At the PBEsol level, AlCdRh2 (space group Fm-3m, no. 225) (remark: without LO-TO splitting) shows a highest Γ-point phonon frequency of 254 1/cm. According to HSE06, Ba3Hf2O7 (space group I4/mmm, no. 139) (remark: without LO-TO splitting) has a highest Γ-point phonon frequency of 679 1/cm. At the MACE-MPA-0 (machine-learned potential) level, Pd2SrZn (space group R-3m, no. 166) shows a bulk modulus of 51 GPa. At the PBEsol level, ZnSnF6 (zinc hexafluorostannate) (space group Fm-3m, no. 225) (remark: doubtful) shows a directionally averaged hole effective mass (harmonic mean) of 1.193 m_e. According to vdW-DF-cx, NaBiS2 (sodium bismuth sulfide) (space group R3m, no. 160) has a calculated energy gap of 1.21 eV. Experimentally, NaBiS2 (alloy, Fm-3m) has a band gap of 1.4 eV (nanostructure, optical absorption). According to r²SCAN, Ba2O4V (space group I4/mmm, no. 139) ((100) biaxial strain, ε = +2%) has a net spin moment of 0.14 μ_B/atom. According to r²SCAN, Cs4LiI5 (space group R-3m) has a lowest optical phonon frequency at Γ (imaginary shown as negative) of -120.0 1/cm, an average ε∞ of 2.812, a long-wavelength index of refraction (isotropic average) of 1.677 and a refractive index difference ne − no of 0.016. At the r²SCAN level, Ta3Tl (space group P4/mmm, no. 123) shows a mean atomic volume of 18.9 Å3/atom. According to r²SCAN, Ba2FInO3 (space group P4/nmm, no. 129) ((001) biaxial strain, ε = -2%) has a lowest optical phonon frequency at Γ (imaginary shown as negative) of 41.89 1/cm, an average ε∞ of 3.591, a long-wavelength index of refraction (isotropic average) of 1.895 and a refractive index difference ne − no of -0.041. According to PET-OMat-S (machine-learned potential), LaS2Sc (space group R3m, no. 160) has a bulk modulus of 84 GPa. At the r²SCAN level, Co4Ni (space group Immm, no. 71) (+2.4% (100) biaxial strain, out-of-plane dimension fixed) shows a near-Fermi-level density of states (DOS, window half-width ≈ 0.2 eV) of 0.889 states/eV per atom, a DOS spin polarization near EF of -68.10 %, a maximum atom-resolved spin moment of 2.013 μ_B, a strain energy Es of 18.79 meV/atom and a direction-averaged in-plane stress σip (positive for tension) of 11.00 GPa. At the r²SCAN level, Cu2SnS3 (dicopper tin trisulfide) (space group Imm2, no. 44) (at a pressure of 12 GPa) shows a maximum distance from Cu to its first-shell neighbors of 2.214 Å and a volumetric change of -11.30 %.